Within DFT (LDA), an atomically thin sheet of Mo2SeTe3 (P21/m, no. 11) (2 layers thick) is found to have a calculated minimum vertical band gap of 1.044 eV.
Within DFT-PBEsol, the (11-20) C2SiZr surface (P63mc, no. 186) (slab thickness = 8.4 Å) is found to have a calculated minimum vertical band gap of 0.512 eV.
AgF4H2Na (C2/m, no. 12) was studied in DFT-PBEsol, where its calculated minimum vertical band gap equals 2.377 eV.
the (11-20) InNPSc surface (R3m, no. 160) (slab thickness = 5.6 Å) was studied in DFT-PBEsol, where its calculated minimum vertical band gap equals 1.112 eV.
Within DFT (LDA), an atomically thin sheet of tungsten(IV) sulfide (P63/mmc, no. 194) (2 layers thick) is found to have a calculated minimum vertical band gap of 1.941 eV. When WS2 (P63/mmc) is measured, the smallest direct gap is 1.97 eV (roughly, as the A exciton's energy, at an unstated temperature, by spectroscopic ellipsometry, on exfoliated multilayer flakes).
Within HSE06@PBE, the (100) surface of Ga2AlAs2Sb (Pmn21) (8.2 Å film) is found to have a calculated minimum vertical band gap of 1.662 eV.
zinc orthogermanate (I-42d, no. 122) was studied in HSE06@PBE, where its calculated minimum vertical band gap equals 3.865 eV. When Zn2GeO4 (R-3) is measured, the band gap is 4.68 eV.
The (110) surface of beta-Y2Si2O7 (C2/m) (5.4 Å film) was studied in DFT (LDA), where its calculated minimum vertical band gap equals 3.719 eV.
Within HSEsol, GeSi2 (P3m1) is found to have a calculated minimum vertical band gap of 1.779 eV.
the (11-20) Hg3SeTe2 surface (P3m1, no. 156) (slab thickness = 6.8 Å) was studied in DFT-HSE06, where its calculated minimum vertical band gap equals 1.380 eV.
Within PW91, AlN3Sc2 (P-3m1, no. 164) is found to have a calculated minimum vertical band gap of 1.879 eV.
Within DFT-PBE, the (001) zirconium disulphide surface (P21/c, no. 14) (slab thickness = 15.6 Å) is found to have a calculated minimum vertical band gap of 1.110 eV.
Within DFT (LDA), the (11-20) MgPbSeTe surface (R3m, no. 160) (slab thickness = 6.4 Å) is found to have a calculated minimum vertical band gap of 0.690 eV.
Within PBE0@PBE, an atomically thin sheet of litharge (plumbous oxide) (5 layers thick) is found to have a calculated minimum vertical band gap of 3.587 eV. In the lab, bulk PbO (P4/nmm) shows a smallest direct gap of 2.84 eV (300 K, optical absorption).
Within HSEsol, the (010) surface of SnSi2Ge3 (Imm2) (6.1 Å film, hydrogen-capped) is found to have a calculated minimum vertical band gap of 1.677 eV.
An atomically thin sheet of orthorhombic germanium(II) selenide (number of layers: 1) was studied in HSE06@PBE, where its calculated minimum vertical band gap equals 1.750 eV. When GeSe (Pnma) is measured, the smallest direct gap is 1.52 eV (nanostructure, 4 layers, diffuse reflectance).
the (010) NbO5Ta surface (P21/m, no. 11) (slab thickness = 5.7 Å) was studied in DFT-PBEsol, where its calculated minimum vertical band gap equals 2.517 eV.
Within PBE0@PBE, AgAsO2 (C2, no. 5) is found to have a calculated minimum vertical band gap of 4.613 eV.
the (100) AlGaS3 surface (C2/m, no. 12) (slab thickness = 15.1 Å) was studied in HSE06@PBE, where its calculated minimum vertical band gap equals 2.043 eV.
tungsten dinitride (P-6m2, no. 187) was studied in HSEsol, where its calculated minimum vertical band gap equals 1.971 eV.
the (11-20) SSeSn2 surface (R-3m, no. 166) (slab thickness = 8.4 Å) was studied in DFT-HSE06, where its calculated minimum vertical band gap equals 1.559 eV.
the (11-20) AlInSb2 surface (R3m, no. 160) (slab thickness = 4.5 Å) was studied in PBE0@PBE, where its calculated minimum vertical band gap equals 2.567 eV.
Within DFT (LDA), an atomically thin sheet of PbS2Sn (P21/m, no. 11) (2 layers thick) is found to have a calculated minimum vertical band gap of 1.260 eV.
Pb4S3Se (R-3m, no. 166) was studied in DFT-PBE, where its calculated minimum vertical band gap equals 0.278 eV.